[vdW-DF2] TaNb14Sn (space group P4/mmm), neutral Nb vacancy (site 2 of 5), 32-atom cell, from the pure elements (remark: doubtful: it includes the strain energy of another functional's geometry): formation energy = 1.36 eV
[PET-OMat-S (machine-learned potential)] TaNi3Pd3Al (space group Fmm2): shear modulus (Hill average) = 80.12 GPa, Young's modulus (Hill average) = 210.3 GPa, highest zone-centre vibration of the computed cell = 269.9 cm⁻¹, energy of mixing from TaPd6Al and TaNi6Al in the P4/mmm structure = 50.16 meV/atom, Poisson's ratio (Hill average) = 0.312, longitudinal speed of sound in a polycrystal = 5.226 km/s
[r2SCAN meta-GGA] tetragonal Co2HfSi2 (space group I4/mmm, tetragonal), Ge-for-Co substitution (Ge_Co), site fraction 1/10: density of states within about 0.4 eV of the Fermi level = 0.498 states/eV per atom
[DFT (PBEsol)] monoclinic NaSO2 (space group P2/c, monoclinic): volume = 15.1 Å³/atom; vs experiment: volume 15.05 Å³/atom (diffraction)
[r2SCAN+D3(BJ)] Ta2CSeTe (space group P3m1), sheet, 1 layer: mean distance to the nearest neighbour = 2.432 Å, height between the outermost atoms = 6.041 Å, lattice constant a = 3.368 Å
[HSE12s] RhPtPd4, (001) film, about 13 Å thick (on the ordered crystal's own axes), with Ni for the outermost Pd: calculated band gap = 0.00 eV
[HSE06 hybrid DFT] triclinic MnIr2Ni6 (space group P-1, triclinic) (remark: not the ground state): net magnetic moment = 1.08 μB/atom
[r2SCAN meta-GGA] wurtzite indium(III) arsenide, Hf-for-In substitution (Hf_In), site fraction 1/18: lattice constant a = 4.329 Å, lattice constant c = 7.063 Å, mean distance from the doped site to its 4 nearest neighbours = 2.599 Å, change in volume per atom = 0.662 %
[DFT-LDA] rock-salt germanium monotelluride: volume = 25.0 Å³/atom; vs experiment: volume 26.81 Å³/atom (diffraction)
[vdW-DF-C09] BaPbTa2O6 (space group Cmmm), S substituting for O (6-fold site), 1 in 18 (remark: doubtful: it includes the strain energy of another functional's geometry): substitution energy = 4.11 eV
[HSE06 hybrid DFT] (10-10) rhombohedral CaScSe2 surface (space group R-3m, rhombohedral), 3.4 Å thin film: density of states within about 0.2 eV of the Fermi level = 0.510 states/eV per atom
[r2SCAN+D3(BJ)] monoclinic Hf3TiS2Se6 (space group C2/m, monoclinic), two-dimensional (2D) nanosheet, thickness of 2 layers: electron affinity = 5.41 eV